Simulation summary

Calculations on NaHF$_{2}$ (sodium bifluoride) (I4/mcm, no. 140) with DFT (r2SCAN) yield a cell volume per atom of 9.5 A^3/atom. As measured, NaHF2 (R-3m) has a volume of 11.98 Å³/atom (diffraction).
With DFT (PBE), we obtain for B19 WIr a net magnetic moment μ of 0.00 μB/atom.
Calculations on ReTcCl8 (Pc) with r2SCAN+rVV10 yield a ΔH$_{f}$ of -0.96 eV per atom.
Calculations on Na$_{2}$C$_{2}$ (sodium carbide) (I4$_{1}$/acd, no. 142) with DFT (r2SCAN) yield a ΔH$_{f}$ of 0.11 eV per atom. When it is measured, the formation enthalpy is 17.16 kJ/mol (298 K).
With DFT (PBE), we obtain for B2 Ca1 O6 Si1 (P1, no. 1) a cell volume per atom of 10.3 A^3/atom.
With DFT (PBE), we obtain for Ag$_{2}$Se (silver selenide) (I$\bar{4}$m2, no. 119) a net magnetic moment μ of 0.00 μB/atom.
Calculations on Cl1 Co1 I1 (Cc, no. 9) with DFT (r2SCAN) yield a cell volume per atom of 33.0 A^3/atom.
Calculations on F7 In1 Sr2 (Aem2, no. 39) with DFT (r2SCAN) yield a ΔH$_{f}$ of -3.67 eV per atom.
With r2SCAN linear response, we obtain for FeF3 (I4/mcm) an energy width of the spin-wave dispersion from a linear-response (LR) calculation of 78 meV, a Weiss constant θ from linear-response J$_{ij}$ of -660 K and a magnon velocity v$_{m}$ calculated by the linear-response method of 27.2 km s⁻¹. Experiment gives FeF3 (rhombohedral, R-3c) a Curie-Weiss temperature of -610 K (single crystal).
With hybrid DFT (HSE06), we obtain for Au1 F2 Tl1 (I4/mcm, no. 140) a calculated bandgap energy of 2.08 eV.
Calculations on PbPd2O6 (R-3) with r2SCAN+rVV10 yield a net magnetic moment μ of 0.00 μB/atom.
With LAK, we obtain for RbZn4P3 (P4/mmm) a density ρ of 4.29 g cm⁻³ and a decomposition energy (negative if stable) of -11 meV/atom.
Calculations on S3 Sc1 U1 (Cmcm, no. 63) with DFT (r2SCAN) yield a density ρ of 5.94 g cm⁻³, a decomposition energy (negative if stable) of -30 meV/atom and a cohesive energy of 5.77 eV per atom.
Calculations on TlBe2F5 (P321) with r2SCAN+rVV10 yield a net magnetic moment μ of 0.00 μB/atom.
Calculations on Ge2 Ta3 W3 (R32, no. 155) with DFT (r2SCAN) yield a cell volume per atom of 16.0 A^3/atom.
Calculations on Ba1 Po2 Sn1 (R$\bar{3}$m, no. 166) with DFT (PBE) yield a density ρ of 6.79 g cm⁻³ and a cohesive energy of 3.27 eV per atom.
Calculations on Br3 Li5 O1 (Cmmm, no. 65) with DFT (PBE) yield a net magnetic moment μ of 0.00 μB/atom.
With DFT (r2SCAN), we obtain for Ag1 Cd1 (Fd$\bar{3}$m, no. 227) a density ρ of 9.73 g cm⁻³, a decomposition energy (negative if stable) of 37 meV/atom, a cohesive energy of 2.00 eV per atom and a density of states at the Fermi energy of 0.25 per eV per atom.
Calculations on NaBe2AlTe4 (Pc) with r2SCAN+rVV10 yield a cell volume per atom of 27.5 A^3/atom.
Calculations on Ag2 Bi1 F6 Na1 (P2$_{1}$/c, no. 14) with DFT (r2SCAN) yield a net magnetic moment μ of 0.00 μB/atom.
With DFT (PBE), we obtain for Hf$_{3}$N$_{4}$ (hafnium(IV) nitride) (R$\bar{3}$, no. 148) a net magnetic moment μ of 0.00 μB/atom.
With DFT (r2SCAN), we obtain for Mg1 Mo1 Na2 O5 (P4/nmm, no. 129) a ΔH$_{f}$ of -2.28 eV per atom.
With hybrid DFT (HSE06), we obtain for Ag1 F1 Hg4 O4 (C2/c, no. 15) a calculated minimum direct band gap of 2.00 eV.
With r2SCAN+rVV10, we obtain for PdBr2 (C2/m) a density ρ of 5.51 g cm⁻³, a decomposition energy (negative if stable) of 34 meV/atom and a cohesive energy of 2.84 eV per atom. As measured, PdBr2 (P21/c) has a cohesive energy of 2.47 eV per atom (heats of formation). As measured, PdBr2 (monoclinic P2_1/c, P21/c) has a density of 5.38 g/cm³.